Simulation summary

| Compound | Space group | System | Theory | Remark | Atomic volume [Å3/atom] | experiment |
|---|---|---|---|---|---|---|
| Ba<sub>2</sub>BiSbO<sub>6</sub> | R-3 | under biaxial strain of -1% in the (0001) plane | r2SCAN | - | 15.6 | unstrained Ba2BiSbO6 (R-3): volume = 15.66 Å³/atom (diffraction) |
| Ti<sub>4</sub>TaV<sub>3</sub>C<sub>4</sub> | R3m | - | GFN1-xTB (tight binding) | - | 10.6 | - |
| MgZrRuAu | P4mm | - | rSCAN | - | 17.5 | - |
| rhombohedral KNbO<sub>3</sub> | - | +0.75% uniaxial strain parallel to [1-100] | PBEsol | doubtful: the cells may differ in a second way, such as a distortion that only some of them made, so their differences needn't come from the stated change | 12.9 | unstrained KNbO3 (P4mm): volume = 12.98 Å³/atom (diffraction) |
| ScSeCl | Pmmn | - | LDA | - | 23.0 | - |
| AlB4N3P2 | R3m | -3% biaxial strain in the (0001) plane | r2SCAN | - | 8.7 | - |
| LaNbO<sub>4</sub> | I4<sub>1</sub>/amd | - | MACE-MPA-0+D3(BJ) (machine-learned potential) | - | 16.6 | LaNbO4 (C2/c): volume = 13.95 Å³/atom (diffraction) |
| α-Bi<sub>2</sub>SeO<sub>5</sub> | Aem2 | -0.8% uniaxial strain parallel to [001] | MACE-MPA-0+D3(BJ) (machine-learned potential) | - | 16.1 | unstrained Bi2SeO5 (Aem2): volume = 15.91 Å³/atom (293 K, diffraction) |